Simulation summary

Within GW (G0W0 from r2SCAN), Ti2N2S (space group Cmc2_1) (-2% uniaxial strain along [001]) (remark: doubtful: the step to a band edge, which was taken from another method's bands, may not hold here) is found to have a calculated VBM–CBM gap of 2.66 eV.
Within PET-OMat-S (machine-learned potential), Al3CoTi2 (space group P6_3/mmc) is found to have a lowest optical phonon frequency at Γ (imaginary shown as negative) of 81.99 cm^-1.
Within DFT-PBEsol, Ba5P2OSe (space group P4/mmm) is found to have a lowest optical phonon frequency at Γ (imaginary shown as negative) of -109.3 cm^-1.
Within DFT-HSE06, PtNiMo5Ti (space group Pmm2) (on the lattice of TiTa5NiPt) is found to have a D(E) averaged from about 0.2 eV below to about 0.2 eV above E_F of 0.774 states/eV per atom.
Within HSE12, Pt6MnCd5 (space group Immm) is found to have a calculated VBM–CBM gap of 0.00 eV.
Within DFT-PBEsol, CuSrGe3 (space group I4mm) is found to have a bulk modulus of 73 GPa.
MgZnSe2 (space group P-6m2) was studied in PET-MAD-S 1.6+D3(BJ) (machine-learned potential), where its lowest optical phonon frequency at Γ (imaginary shown as negative) equals -96.92 cm^-1.
Ca3SO6 (space group R-3) was studied in DFT-HSE06, where its calculated lowest direct bandgap equals 6.196 eV.
SrAuS2 (space group R-3m) was studied in MACE-MPA-0 (machine-learned potential), where its Poisson's ratio (Voigt–Reuss–Hill average) equals 0.343, its longitudinal wave speed c_L in a polycrystal equals 2.522 km s⁻¹, its aggregate shear-wave velocity V_S equals 1.234 km s⁻¹ and its Debye temperature from elastic wave velocities equals 126.1 K.
Within HSE03, Ti2Te (space group P6_3/mmc) is found to have a mean atomic volume of 19.8 Å³/atom.
Within DFT-PBEsol, Pb4CaSe5 (space group I4/m) is found to have an electron band mass of 0.21 mₑ.
PbZn2Te4 (space group I-42m) was studied in DFT (LDA), where its D(E) averaged from about 0.2 eV below to about 0.2 eV above E_F equals 0.300 states/eV per atom.
C16H11IO (space group P1) was studied in r2SCAN+D3(BJ), where its hole effective mass (harmonic mean over directions) equals 2.400 mₑ.
Within vdW-DF-cx, AlK3F6 (space group I4/mmm) is found to have a mean atomic volume of 16.8 Å³/atom.
Sb2Te2Se (space group Immm) was studied in DFT-r2SCAN, where its calculated VBM–CBM gap equals 0.00 eV. In experiments on Sb2Te2Se (alloy, R-3m), the band gap is 0.42 eV (98 K, FTIR).
Within DFT-PBEsol, Sn2SiGeO8 (space group I-4m2) is found to have an electron band mass of 0.22 mₑ.
Within DFT-r2SCAN, TaMo2WO8 (space group P2/m) (+3.38% shear strain between [100] and [001]) is found to have a D(E) averaged from about 0.4 eV below to about 0.4 eV above E_F of 0.420 states/eV per atom, an E(ε) − E(0) of 12.59 meV/atom and a σ_shear of 10.65 GPa.
Within WC, Rh3W (space group I4/mmm) is found to have a calculated VBM–CBM gap of 0.00 eV.
Pt6CrNb (space group P-6m2) was studied in DFT-PBEsol, where its lowest optical phonon frequency at Γ (imaginary shown as negative) equals 63.14 cm^-1.
Within DFT-r2SCAN, Hg3WN4 (space group I-42m) (-1% uniaxial strain along [001]) is found to have an E(ε) − E(0) of 0.321 meV/atom and a uniaxial stress σ (positive in tension) of -0.596 GPa.
AlNiRu2 (space group P4/mmm) was studied in DFT-PBEsol, where its mean atomic volume equals 12.5 Å³/atom.
SnCoMg2 (space group P6_3/mmc) was studied in PET-OMat-S (machine-learned potential), where its polycrystalline shear modulus in the Voigt-Reuss-Hill approximation equals 36.74 GPa, its polycrystalline Young's modulus (Hill) equals 94.18 GPa, its stiffness matrix element C11 equals 136.3 GPa, its stiffness matrix element C12 equals 74.36 GPa, its stiffness matrix element C13 equals 36.86 GPa and its stiffness matrix element C33 equals 99.58 GPa.
Within PET-OMat-S (machine-learned potential), NiAuIn4 (space group P4/mmm) is found to have a polycrystalline shear modulus in the Voigt-Reuss-Hill approximation of 26.81 GPa, a polycrystalline Young's modulus (Hill) of 69.98 GPa, a stiffness matrix element C11 of 95.02 GPa, a stiffness matrix element C12 of 39.89 GPa, a stiffness matrix element C13 of 44.69 GPa and a stiffness matrix element C33 of 90.04 GPa.
Within MN12-SX, InTlPt4Hf4Sb2 (space group I-4) is found to have a calculated lowest direct bandgap of 1.253 eV.
Within DFT-r2SCAN, cubic double perovskite TaScPb2O6 is found to have a mean atomic volume of 13.5 Å³/atom.
GaLuO3 (space group Pm-3m) was studied in BEEF-vdW, where its stiffness matrix element C44 equals 91.73 GPa, its Poisson's ratio (Voigt–Reuss–Hill average) equals 0.274, its longitudinal wave speed c_L in a polycrystal equals 6.040 km s⁻¹, its aggregate shear-wave velocity V_S equals 3.371 km s⁻¹ and its Debye temperature from elastic wave velocities equals 498.6 K.
AlPd3 (space group Cmmm) (on the lattice of Ni3Al) was studied in DFT-PBEsol (remark: doubtful), where its average electron speed at the Fermi level equals 5.140 10⁵ m/s.
H-type La2Si2O7 (space group P-1) (+1.6% uniaxial strain along [010], other dimensions held) was studied in DFT-PBEsol, where its E(ε) − E(0) equals 1.693 meV/atom and its uniaxial stress σ (positive in tension) equals 2.554 GPa.
CsKSe (space group P4/nmm) (on the lattice of CsTlSe) was studied in DFT-PBEsol, where its hole effective mass (harmonic mean over directions) equals 1.376 mₑ and its median photon energy hν for optical transitions equals 5.234 eV.
Within DFT-PBEsol, Al6ScCa (space group P4/mmm) (-1.5% biaxial strain in the (001) plane) is found to have a D(E) averaged from about 0.2 eV below to about 0.2 eV above E_F of 0.346 states/eV per atom, an E(ε) − E(0) of 5.006 meV/atom and an average in-plane stress (tensile positive) of -2.884 GPa.
Within r2SCAN+D3(BJ), BiAt3 (space group R-3) is found to have a stiffness matrix element C13 of 6.14 GPa, a stiffness matrix element C33 of 18.86 GPa, a stiffness matrix element C44 of 5.65 GPa and a Poisson's ratio (Voigt–Reuss–Hill average) of 0.261.
Ti7In4 (space group R-3m) (-0.5% uniaxial strain along [0001]) was studied in BEEF-vdW (remark: doubtful), where its total magnetic moment per atom equals 0.13 μB/atom.